According to PBEsol, GaAlBiSb (space group Cc, No. 9) has a volume of 30.3 Å³ per atom.
At the SevenNet-l3i5 (machine-learned potential) level, RbMgTlF4 (space group I4mm) shows a volume of 17.2 Å³ per atom.
According to HSE06, Nb3Rh (space group Fm-3m) has a volume of 16.5 Å³ per atom. In the lab, Nb3Rh (Pm-3n) shows a volume of 16.73 Å³/atom (diffraction).
At the N12 level, LaYCdZn (space group P4mm, No. 99) shows a volume of 25.7 Å³ per atom.
At the PBEsol level, BaScAgS2Se (space group Cmcm) shows a volume of 23.0 Å³ per atom.
At the CHGNet 0.3.0 (machine-learned potential) level, B20 PtAl (space group P213, No. 198) shows a volume of 14.9 Å³ per atom.
At the PBEsol level, BeZn2Te3 (space group P3m1, No. 156) (P = 1.5 GPa) shows a volume of 25.3 Å³ per atom.
At the GFN1-xTB (tight binding) level, moissanite-6H (SiC) (P = 7.5 GPa) shows a volume of 10.9 Å³ per atom. Experimentally, SiC (6-layer polytype, P63mc) at ambient pressure has a volume of 10.36 Å³/atom (diffraction).
According to SevenNet-l3i5 (machine-learned potential), NiNbVO6 (space group P1, No. 1) (remark: doubtful) has a volume of 12.1 Å³ per atom.
According to LDA, Y3GaN (space group Pm-3m, No. 221) has a volume of 20.1 Å³ per atom.
At the PBEsol level, wurtzite ZnTe (space group P63mc, No. 186) ((10-10) in-plane biaxial strain of -0.75%) shows a volume of 27.6 Å³ per atom. When unstrained ZnTe (P63mc) is measured, the volume is 27.59 Å³/atom (diffraction).
According to PET-MAD-S 1.6 (machine-learned potential), Sc2Pd2CuAu (space group Amm2, No. 38) has a volume of 16.8 Å³ per atom.
According to LAK, Ti4BN3 (space group Pm-3m, No. 221) has a volume of 10.1 Å³ per atom.
At the r²SCAN level, TeO3 (space group Pnna) shows a volume of 12.9 Å³ per atom. In the lab, TeO3 (R-3c) shows a volume of 11.35 Å³/atom (diffraction).
At the r²SCAN level, Zr3Ti3Ge2As (space group P-62m, No. 189) shows a volume of 17.9 Å³ per atom.
At the HISS level, TiRuPtAl (space group I-4m2, No. 119) shows a volume of 14.1 Å³ per atom.
At the r²SCAN level, Ba3SrTa2O9 (space group P-3m1) shows a volume of 15.5 Å³ per atom. Experimentally, Ba3SrTa2O9 (P63/mmc) has a volume of 16.34 Å³/atom (diffraction).
According to PET-MAD-S 1.6 (machine-learned potential), NbO (space group Pm-3m, No. 221) has a volume of 12.6 Å³ per atom. When NbO (Pm-3m) is measured, the volume is 12.44 Å³/atom (diffraction).
According to r2SCAN+SOC, Ir3Zn (space group Pmmm, No. 47) has a volume of 14.0 Å³ per atom.
At the HSE06 level, SrHgIn2Ge (space group I4mm, No. 107) ((110) in-plane biaxial strain of -1.6%) shows a volume of 26.5 Å³ per atom.
According to rVV10, Zn2MnI6 (space group P-31m, No. 162) has a volume of 33.0 Å³ per atom.
At the PET-OMat-S (machine-learned potential) level, SnGe4C7 (space group P3m1, No. 156) shows a volume of 11.6 Å³ per atom.
According to PET-OMat-S+D3(BJ) (machine-learned potential), AgZn2GaSe4 (space group I-42m, No. 121) (-2.4% uniaxial strain parallel to [110]) has a volume of 23.5 Å³ per atom.
According to EAM (force field), PdAg (space group Pm-3m) has a volume of 16.0 Å³ per atom.
At the r2SCAN-L level, Pb4S3Te (space group Cmmm, No. 65) shows a volume of 28.8 Å³ per atom.
At the r²SCAN level, SrHg (space group Pm-3m, No. 221) shows a volume of 31.3 Å³ per atom. When it is measured, the volume is 30.93 Å³/atom (diffraction).
At the r²SCAN level, CuAgHgGeSe3Te (space group P1, No. 1) shows a volume of 26.1 Å³ per atom.
At the N12-SX level, SrMg2P2 (space group P-3m1, No. 164) (+0.8% uniaxial strain parallel to [0001]) shows a volume of 22.8 Å³ per atom.
According to CHGNet 0.3.0 (machine-learned potential), B20 MnGe (P = 10 GPa) has a volume of 12.3 Å³ per atom.
At the PBEsol level, ScTiFe3Re (space group R3m, No. 160) (remark: not the ground state) shows a volume of 13.5 Å³ per atom.
According to LDA, Bi2O2Se (space group I4/mmm, No. 139) (P = 2.5 GPa) has a volume of 17.2 Å³ per atom. As measured, Bi2O2Se (I4/mmm) at ambient pressure has a volume of 18.49 Å³/atom (diffraction).
According to HSE06, La2Pt4ZnAg3 (space group C222, No. 21) has a volume of 20.6 Å³ per atom.